DFT results

PET-OMAD-S (machine-learned potential) predicts that TaNb₂V₂N₅ (space group R3m) has a formation energy of -1.16 eV per atom.

LDA predicts that ordered Ge₀.₂Si₀.₈C (space group I4̄m2) (remark: doubtful) has an electron effective mass of 0.30 electron masses.

LDA gives HgZnSeTe (space group R3m) a formation energy of -0.23 eV per atom.

revTPSS gives α-cristobalite SiO₂ (space group P4₁2₁2) a volume of 15.4 Å³ per atom. Experimentally, SiO2 (P41212) has a volume of 14.11 Å³/atom (10 K, diffraction).

EAM (force field) gives Co₉PtNi₂ (space group P4/mmm) a volume of 11.3 Å³ per atom.

PBEsol gives Pb₂ZrTiO₆ (space group I4mm) a formation energy of -2.47 eV per atom.

PBEsol gives Ag₃Cu₅O₄ (space group Cm) (+1.5% biaxial strain in the (001) plane) (remark: doubtful: the gap is so narrow that the bands may be inverted) a hole mass (harmonic mean over directions) of 0.836 m_e.

r²SCAN predicts that ScGa2AlS6 (space group R3) has an electron effective mass of 0.56 electron masses.

LDA gives Mn₂Co₄HgGe (space group R3̄m) a magnetic moment of 1.04 μB per atom.

PBE predicts that RuCoNi₂ (space group C2/m) (on the lattice of FeCoNi2) has a density of states within about 0.2 eV of the Fermi level of 1.729 states/eV per atom and a mean Fermi velocity of 2.116 10⁵ m/s.

HSE06@PBE gives Pd₃Nb₂Se₈ (space group Pbam) (+1% biaxial strain in the (001) plane) a calculated smallest direct gap of 1.213 eV.

HSE06@PBE gives MgZn5O6 (space group P3m1) (-2% uniaxial strain along [1-100]) a calculated band gap of 2.77 eV.